1. BaLaSn<sub>2</sub>O<sub>6</sub> (R32, #155): DFT-PBE density of states within about 0.2 eV of the Fermi energy 0.107 states/eV per atom
2. Pd<sub>3</sub>Ni<sub>3</sub>GeSi<sub>2</sub> (P-6, #174): DFT-r2SCAN density of states within about 0.2 eV of the Fermi energy 0.235 states/eV per atom
3. Re<sub>2</sub>S<sub>3</sub>Se, ultrathin sheet: DFT (LDA) density of states within about 0.2 eV of the Fermi energy 0.281 states/eV per atom
4. ZrC (P63mc): SevenNet-0+D3(BJ) (machine-learned potential) cell volume per atom 16.2 Å^3/atom; vs lab value: ZrC (Fm-3m): volume 12.98 Å³/atom (298 K, diffraction)
5. Fe4STe3 (Pmm2), +2% biaxial strain in the (100) plane, other dimensions held: DFT-PBEsol (remark: doubtful) mean distance to the closest neighbouring atom 2.356 Å, shortest Te–neighbor distance in the first coordination shell 2.487 Å, longest Te bond length in the first coordination shell 2.557 Å
6. TiSi<sub>2</sub>O<sub>6</sub> (C2, #5), at the lattice parameters of Si<sub>2</sub>GeO<sub>6</sub>: DFT-PBEsol total (electronic + ionic) dielectric constant 5.9
7. GaAlSb<sub>2</sub> (Cm, #8), (001) biaxial strain, ε = +2%: DFT-PBE a-axis length 6.415 Å, lattice parameter b 5.696 Å, c-axis lattice parameter 6.239 Å, ρ<sub>calc</sub> 5.794 g/cm³, mean distance to the closest neighbouring atom 2.846 Å, shortest Al–neighbor distance in the first coordination shell 2.835 Å
8. tetragonal sodium niobate (P4/mbm, #127): DFT-PBEsol cell volume per atom 11.9 Å^3/atom; vs lab value: NaNbO3 (Pbcm): volume 11.88 Å³/atom (diffraction)
9. Nb<sub>6</sub>BC<sub>3</sub> (Amm2, #38): PET-OMAD-S (machine-learned potential) cell volume per atom 11.9 Å^3/atom
10. δ-HAlO<sub>2</sub> (Pmn2<sub>1</sub>, #31): PBE+D3(BJ) theoretical energy band gap 5.97 eV
11. HZO (R-3m, #166): vdW-DF-cx theoretical E<sub>g</sub>^dir 3.759 eV
12. ScZnAlO<sub>4</sub> (R3m, #160), (0001) biaxial strain, ε = -1.5%: DFT-PBE conduction-band effective mass 0.42 m_e
13. CaSrZr<sub>2</sub>O<sub>6</sub> (Amm2, #38): vdW-DF2 conduction-band effective mass 0.84 m_e
14. In<sub>2</sub>SbAs (P-4m2, #115), +3% strain applied along the [001] axis: WC (remark: without LO-TO splitting) highest-frequency Γ mode without LO–TO splitting 204 cm-1
15. Ga<sub>3</sub>AlAs<sub>2</sub>P<sub>2</sub> (Cm, #8): DFT-PBEsol lowest optical phonon frequency at Γ (imaginary shown as negative) 63.88 cm-1
16. SnPtS<sub>4</sub> (C2/m, #12), (001) biaxial strain, ε = +3%: PET-MAD-S 1.6+D3(BJ) (machine-learned potential) energy relative to the unstrained structure 11.95 meV/atom, direction-averaged in-plane stress σ<sub>ip</sub> (positive for tension) 2.848 GPa
17. HfTiSiGe (Pmm2, #25): DFT-PBE ΔE<sub>f</sub> -0.46 eV/atom
18. GaB<sub>3</sub>N<sub>2</sub>P<sub>2</sub> (Imm2, #44): GFN1-xTB (tight binding) (remark: doubtful) hole eff. mass (directional harmonic avg.) 0.490 m_e
19. MnFe<sub>2</sub>Co<sub>4</sub>Ni<sub>5</sub> (Pmm2, #25), (001) biaxial strain, ε = -0.8%: MEAM (force field) cell volume per atom 11.2 Å^3/atom
20. Fe5CoPtNi (P4/mmm), -0.8% uniaxial strain along [010]: MACE-MPA-0 (machine-learned potential) energy relative to the unstrained structure 0.215 meV/atom, σ (uniaxial, tension positive) -0.690 GPa
21. GaInO<sub>3</sub> (Cm, #8): MACE-MPA-0+D3(BJ) (machine-learned potential) ΔE<sub>f</sub> -1.86 eV/atom
22. ScTlS2 (P63/mmc): DFT-r2SCAN a-axis length 3.785 Å, c-axis lattice parameter 14.96 Å, ρ<sub>calc</sub> 5.607 g/cm³, mean distance to the closest neighbouring atom 2.750 Å, shortest S–neighbor distance in the first coordination shell 2.603 Å, longest S bond length in the first coordination shell 2.603 Å; vs lab value: a = 3.761, c = 14.942 Å (powder)
23. cubic SrNbO<sub>3</sub>, (001) biaxial strain, ε = -0.75%: DFT-PBE density of states within about 0.2 eV of the Fermi energy 0.246 states/eV per atom, energy relative to the unstrained structure 1.750 meV/atom, direction-averaged in-plane stress σ<sub>ip</sub> (positive for tension) -2.776 GPa
24. Ag<sub>3</sub>AsSe<sub>3</sub> (R3c, #161): DFT-PBEsol conduction-band effective mass 0.38 m_e
25. Hf2Pt2S7Se (Cm), on the lattice of Hf2Sn2S7Se: DFT-r2SCAN mean distance to the closest neighbouring atom 2.459 Å, average Pt-site bond length (6 nearest neighbors) 2.455 Å
26. barium indium niobate (P4/mmm, #123), (001) biaxial strain, ε = +1%: DFT-PBE a-axis length 4.211 Å, c-axis lattice parameter 8.462 Å, ρ<sub>calc</sub> 6.400 g/cm³, mean distance to the closest neighbouring atom 2.209 Å, shortest In–neighbor distance in the first coordination shell 2.106 Å, longest In bond length in the first coordination shell 2.298 Å
27. Na<sub>8</sub>Ti<sub>3</sub>SnO<sub>12</sub> (C2, #5), at 2 GPa: HSE03 theoretical E<sub>g</sub>^dir 4.487 eV
28. tetragonal YMn2Ge2C (P4/mmm, No. 123), shear strain of +0.75% between the [100] and [001] directions: DFT-PBE density of states within about 0.2 eV of the Fermi energy 0.636 states/eV per atom, spin polarization ratio near the Fermi energy -21.97 %, largest atomic spin magnetic moment 0.631 μ_B, energy relative to the unstrained structure 0.197 meV/atom, shear stress τ 0.594 GPa
29. Y2Mg3Zn5 (Amm2): DFT-PBEsol cell volume per atom 20.0 Å^3/atom
30. Ge<sub>2</sub>Si<sub>3</sub>O<sub>10</sub> (C2, #5): DFT-r2SCAN conduction-band effective mass 0.67 m_e
31. Pb<sub>6</sub>SSe<sub>3</sub>Te<sub>2</sub> (P3m1, #156): MACE-MPA-0 (machine-learned potential) cell volume per atom 31.4 Å^3/atom
32. GaAl<sub>5</sub>Sb<sub>6</sub> (P3m1, #156): HSE06@PBE theoretical E<sub>g</sub>^dir 1.153 eV